Calculated properties

When rhombohedral BaAl2TiO6 [#155] is calculated with LDA, the calculated band gap E_g is 1.70 eV.
We ran r2SCAN+D3(BJ) on monoclinic C2N2O6S2 [#15] (6 GPa) (remark: without LO-TO splitting) and found that its top zone-centre optical mode is 1744 1/cm.
We ran MACE-MPA-0 (machine-learned potential) on cubic TiFe3 [#221] and found that its E_form is -0.11 eV/atom.
When rhombohedral PbBiSbB2O7 [#146] is calculated with MACE-MPA-0 (machine-learned potential) (remark: without LO-TO splitting), the top zone-centre optical mode is 896 1/cm.
In experiments on unstrained CsH5P2O8 (P-1), the volume is 12.22 Å³/atom (diffraction). We ran PBEsol on CsH5P2O8 [P-1] (+3% biaxial strain in the (100) plane) and found that its volume is 12.6 A^3/atom.
When Al4N2AsSb [P3m1] (at 10 GPa) is calculated with r2SCAN, the DOS near E_F (about ±0.2 eV) is 0.239 states/eV per atom.
When tetragonal Mg5Zr3 [#139] is calculated with PBEsol, the E_form is 0.09 eV/atom.
We ran PBEsol on hexagonal Ba5Ga5Sn [#187] (ε_biax = +1.2% in the (0001) plane) and found that its volume is 30.7 A^3/atom.
When trigonal InSiO3 [#162] is calculated with LAK, the hole conductivity effective mass (directional harmonic mean) is 1.084 mₑ.
In experiments on Cr2GaN (P63/mmc), the ordered moment is 1.56 μB (for Cr, 6 K, neutron powder diffraction). We ran vdW-DF-C09 on rhombohedral Cr2GaN [#160] (AFM, alternating (11-20) planes) and found that its DOS near E_F (about ±0.4 eV) is 0.817 states/eV per atom and its maximum local spin moment is 1.396 μB.
We ran r2SCAN on orthorhombic TiNb6C2N5 [#44] and found that its DOS near E_F (about ±0.4 eV) is 0.428 states/eV per atom.
When rhombohedral tin disulfide [#166] ([1-100] axis strained uniaxially by +2.4%) is calculated with rev-vdW-DF2, the energy relative to the unstrained structure is 4.249 meV/atom and the σ (uniaxial, tension positive) is 2.459 GPa.